Simulation summary

crystal	symmetry	case	theory	remark	result	experiment
Bi2Sb4Se3Te6	-	ultrathin sheet	DFT-HSE06	-	E_vac − E_VBM 5.4 eV	-
open-framework Si (Si24)	Cmcm, #63	biaxially strained by -2.25% in the (001) plane	DFT-PBE	-	mean atomic volume 21 Å³ per atom	unstrained Si (Fd-3m): volume 20.02 Å³/atom (298 K, diffraction)
VMoN2	P-6m2, #187	[11-20] axis strained uniaxially by +1%	MACE-MPA-0 (machine-learned potential)	-	mean atomic volume 9 Å³ per atom	-
GeSi5	I-4m2, #119	biaxially strained by -0.75% in the (001) plane	DFT-r2SCAN	-	E_strained − E_unstrained 1.317 meV per atom; average of the two in-plane principal stresses (tension taken as positive) -1.379 GPa	-
NiAs2O6	P-31m	-	DFT-PBE	-	mean atomic volume 10 Å³ per atom	-
CdCuF3	P2/m, #10	constrained to the CaCuF3 lattice	HSE06+D3(BJ)	-	calculated smallest direct gap 3.038 eV	-
TiRuBi	P-62m	at 2 GPa	DFT-PBEsol	-	lattice parameter a 6.778 Å; cell parameter along the c axis 4.109 Å; theoretical density 10.91 g/cm^3; ⟨dNN⟩ 2.707 Å; ⟨dNN⟩ (Ti site, 15-fold coordination) 3.164 Å	-
Tc	Im-3m	-	PW91	-	N(E) within ~0.2 eV of EF 1.465 states/eV per atom; Fermi velocity averaged over the Fermi surface 5.630 10⁵ m/s; energy relative to fcc 192.4 meV per atom	-
Ba2MnVO6	Pmm2	-	DFT-HSE06	-	magnetization M 0.3 μ_B/atom	-
Sb2Se3	Pnma, #62	[010] axis strained uniaxially by +1.5%	HSE06@PBE	-	calculated VBM–CBM gap 1.2 eV	unstrained Sb2Se3 (orthorhombic, Pnma): band gap 1.2 eV
DyCeFe2Si2	P4mm	-1% biaxial strain in the (001) plane	DFT-PBEsol	-	N(E) within ~0.2 eV of EF 1.770 states/eV per atom; spin polarisation near the Fermi level -58.62 %; highest spin magnetic moment among all atomic sites 4.703 μ_B; E_strained − E_unstrained 2.870 meV per atom; average of the two in-plane principal stresses (tension taken as positive) -2.475 GPa	-
Hf3Ni2Si3	Cmcm, #63	-	DFT-PBEsol	-	mean atomic volume 15 Å³ per atom	volume 15.35 Å³/atom (diffraction)
Gd2Sm7Co6	R-3, #148	-	PBE+U	-	E_f -0.1 eV/atom	-
NiSc2O4	I4/mmm, #139	-	DFT-PBEsol	doubtful	mean atomic volume 10 Å³ per atom	-
PbCaTi2O6	P4/mmm	-	PET-OMAD-S (machine-learned potential)	-	mean atomic volume 12 Å³ per atom	-
Ga5Te3S2	I4/mmm, #139	P = 4 GPa	PBE+D3(BJ)	-	mean atomic volume 21 Å³ per atom	-